Compound & Space group & Case & Method & Remark & Result & experiment \\
\hline
GeSi$_{2}$C$_{3}$ & P6$_{3}$mc & biaxial ε$_{∥}$ = -2.4%, (11-20) plane & PBE & - & (11-20) out-of-plane strain 0.952 % & - \\
Sn2GeSiO8 & I-4 & +0.75% biaxial strain in the (100) plane & PBEsol & - & strain energy 0.754 meV atom⁻¹; mean biaxial stress (tension positive) 1.869 GPa & - \\
CoRu & Cmmm & - & LDA & - & atomic volume 12.0 Å^3/atom & - \\
WCeBa$_{2}$S$_{6}$ & P4/mmm & - & r²SCAN & doubtful: it includes the strain energy of another functional's geometry & ΔE$_{f}$ -1.57 eV/atom & - \\
HfSTe & - & 2D slab, ε$_{biax}$ = +2% in plane & PET-MAD-S 1.6 (machine-learned potential) & - & lowest optical-branch frequency at the BZ center (negative for an imaginary mode) 93.69 1/cm & - \\
Ga$_{3}$In$_{2}$N$_{5}$ & R3m & +4.5% [1-100]/[11-20] shear strain & r²SCAN & - & strain energy 7.475 meV atom⁻¹; τ$_{shear}$ 4.059 GPa & - \\
Cr$_{2}$LaKO$_{6}$ & P4/mmm & - & r²SCAN & - & atomic volume 11.2 Å^3/atom & - \\
ZrHfSe$_{4}$ & Pmmn & - & PBE & doubtful: it includes the strain energy of another functional's geometry & ΔE$_{f}$ -1.05 eV/atom & - \\
Nb$_{2}$LiNaO$_{6}$ & R3 & - & WC & - & ΔE$_{f}$ -2.63 eV/atom & - \\
Ni$_{4}$GeSi$_{3}$ & R3 & biaxial ε$_{∥}$ = +1.5%, (0001) plane & PBEsol & - & strain energy 4.114 meV atom⁻¹; mean biaxial stress (tension positive) 3.642 GPa & - \\
Mg5Ge3H & I4/mcm & - & PET-OMAD-S (machine-learned potential) & - & bulk elastic modulus 57 GPa & - \\
Ru$_{2}$NbTi & P4/mmm & - & AM05 & - & atomic volume 14.7 Å^3/atom & - \\
FeCo3GeSi3 & R3 & - & PBEsol & - & theoretical band gap E$_{g}$ 0.00 eV & - \\
ScMn2Sb2 & P-3m1 & - & PET-OMat-S (machine-learned potential) & without LO-TO splitting & ω$_{max}$(Γ) 208 1/cm & - \\
Ge3Si3N8 & C2 & +4.5% shear strain between [010] and [001] & LDA & - & mean nearest-neighbour distance 1.747 Å; shortest bond length from N to its first coordination sphere 1.710 Å; longest N bond length in the first coordination shell 1.859 Å & - \\
EuPdAgAs2 & P4/nmm & - & PBE & - & maximum local spin moment 6.531 μB & - \\
AlInN$_{2}$ & P3m1 & - & LDA & - & atomic volume 12.6 Å^3/atom & - \\
In2GaAsSb2 & Pmn21 & +2.4% uniaxial strain along [100], other dimensions held & LDA & - & strain energy 4.852 meV atom⁻¹; uniaxial normal stress (compression negative) 2.136 GPa & - \\
W$_{4}$S$_{7}$Se & P3m1 & biaxial ε$_{∥}$ = +0.5%, (0001) plane & PET-MAD-S 1.6+D3(BJ) (machine-learned potential) & - & atomic volume 18.4 Å^3/atom & - \\
MoWS$_{3}$Se & P3m1 & biaxial ε$_{∥}$ = -2.25%, (0001) plane & PBE+D3(BJ) & - & strain energy 16.99 meV atom⁻¹; mean biaxial stress (tension positive) -6.780 GPa & - \\
Ta$_{3}$S$_{5}$Te & - & 2D slab, ε$_{biax}$ = +4% in plane & PBE & - & theoretical band gap E$_{g}$ 0.00 eV & - \\
LiMg2Hg & Fm-3m & - & PBE & - & electronic density of states near the Fermi level (within about 0.2 eV) 0.258 states/eV per atom; avg. Fermi velocity v$_{F}$ 11.20 10⁵ m/s; Voigt–Reuss–Hill shear modulus 27.17 GPa; E$_{Hill}$ 67.34 GPa; c$_{11}$ 58.69 GPa; c$_{12}$ 35.21 GPa & - \\
CuO & P4$_{2}$/mmc & biaxial ε$_{∥}$ = +1.5%, (001) plane & PBEsol & - & theoretical band gap E$_{g}$ 0.00 eV & - \\
InGa5NSb5 & Pmm2 & - & PBEsol & - & density ρ 5.835 g/cc; mean nearest-neighbour distance 2.523 Å; lattice parameter a 4.166 Å; lattice constant b 4.191 Å; length of lattice vector c 17.70 Å; mean bond length between the N site and its 4 nearest neighbours 2.224 Å & - \\
MoNbSe$_{2}$Te$_{2}$ & P-6m2 & at 3 gigapascals & LDA & doubtful: the average over energy may be far from the value at the Fermi level itself, and can even change the other way & electronic density of states near the Fermi level (within about 0.2 eV) 0.809 states/eV per atom & - \\
Al$_{3}$ScO$_{6}$ & R3 & - & PBE0 & - & theoretical band gap E$_{g}$ 7.29 eV & - \\
hcp Ni & P6$_{3}$/mmc & +3% biaxial (0001) strain at constant perpendicular cell length & PET-OMat-S (machine-learned potential) & - & strain energy 26.40 meV atom⁻¹; mean biaxial stress (tension positive) 11.97 GPa & - \\
zinc-blende HgSe & - & biaxial ε$_{∥}$ = +1.5%, (001) plane & MACE-MPA-0 (machine-learned potential) & without LO-TO splitting & ω$_{max}$(Γ) 104 1/cm & unstrained HgSe (F-43m): highest zone-centre phonon 133 cm⁻¹ (90 K, Raman scattering) \\
Ag & Im-3m & - & LDA (VWN) & - & electronic density of states near the Fermi level (within about 0.2 eV) 0.286 states/eV per atom; avg. Fermi velocity v$_{F}$ 13.65 10⁵ m/s & - \\
IrAsS & Pmn21 & on the lattice of IrPS & LDA & - & theoretical band gap E$_{g}$ 0.92 eV & - \\
NiCo$_{3}$Si$_{8}$ & C2/m & uniaxial strain ε = +1% along [100] & LDA & - & electronic density of states near the Fermi level (within about 0.4 eV) 0.287 states/eV per atom & - \\
MoTeSe & R3m & +1% biaxial strain in the (0001) plane & optB88-vdW & - & atomic volume 24.4 Å^3/atom & - \\